DFT-PBE gives Nb₈Co₂PdSb₄ (I-42m, No. 121) a volume of 18 Å³ per atom. DFT-HSE06 gives Zr₂Pt₂GaBi (I-42d, No. 122) ((110) biaxial strain, ε = +2%) a volume of 22 Å³ per atom. DFT-PBEsol gives OsRuFe2P4 (Pm) a volume of 12 Å³ per atom. MACE-MPA-0 (machine-learned potential) predicts that AgSn₂Sb₃ (Cm, No. 8) has a volume of 35 Å³ per atom. DFT-PBEsol predicts that MnFeB8 (P2/m) has a volume of 7 Å³ per atom. DFT-r2SCAN gives Au₂CdZn (P4/mmm, No. 123) (P4/mmm symmetry prior to optimization) a volume of 17 Å³ per atom. DFT-r2SCAN predicts that Zr₃RhFe₂Al₃ (P-62m, No. 189) has a volume of 16 Å³ per atom. WC predicts that CoPt₃ (P4/mmm, No. 123) has a volume of 14 Å³ per atom. Experimentally, CoPt3 (Pm-3m) has a volume of 14.06 Å³/atom (diffraction). MACE-MPA-0 (machine-learned potential) gives Hf₄AlC₃ (P6₃/mmc, No. 194) ((11-20) biaxial strain, ε = +0.5%) a volume of 15 Å³ per atom. DFT-r2SCAN predicts that Pd₅Zn₃ (Cmmm, No. 65) ((010) biaxial strain, ε = +1.5%) has a volume of 14 Å³ per atom. SCAN gives KBrF₂ (R-3m, No. 166) a volume of 23 Å³ per atom. DFT-HSE06 predicts that A15 Nb₃Au has a volume of 18 Å³ per atom. As measured, it has a volume of 17.56 Å³/atom (diffraction). DFT-PBEsol predicts that Mg3ZnAl2P2N8 (P1) has a volume of 11 Å³ per atom. MACE-MPA-0 (machine-learned potential) predicts that Mg₂Cd₃S₃Se₂ (Imm2, No. 44) has a volume of 27 Å³ per atom. PET-MAD-S 1.6 (machine-learned potential) predicts that M-carbon (C) has a volume of 6 Å³ per atom. In experiments on C (Fd-3m), the volume is 5.67 Å³/atom (323 K, diffraction). r2SCAN+D3(BJ) predicts that C₁₀H₁₀Cl₄N₂Pt (C2/m, No. 12) has a volume of 11 Å³ per atom. In experiments on C10H10Cl4N2Pt (C2/m), the volume is 11.74 Å³/atom (173 K, diffraction). PET-OMat-S (machine-learned potential) predicts that In₂AlGaS₄ (C2, No. 5) has a volume of 26 Å³ per atom. rVV10 predicts that C4H12I6O4Ta2 (P-1) has a volume of 17 Å³ per atom. DFT-r2SCAN predicts that Ba₂VO₃H (Immm, No. 71) has a volume of 15 Å³ per atom. DFT-PBEsol gives Ti₂GeAs₃ (P-4m2, No. 115) a volume of 16 Å³ per atom. DFT-r2SCAN predicts that SnCdSSe (P2/m, No. 10) has a volume of 24 Å³ per atom. DFT-PBEsol predicts that ZnCrO₂ (Cmmm, No. 65) has a volume of 10 Å³ per atom. DFT-PBEsol predicts that Al4GaAs5 (I-4) has a volume of 23 Å³ per atom. DFT-r2SCAN gives Ni₂Cu₄Al₉ (P-3m1, No. 164) (external pressure of 10 GPa) a volume of 13 Å³ per atom.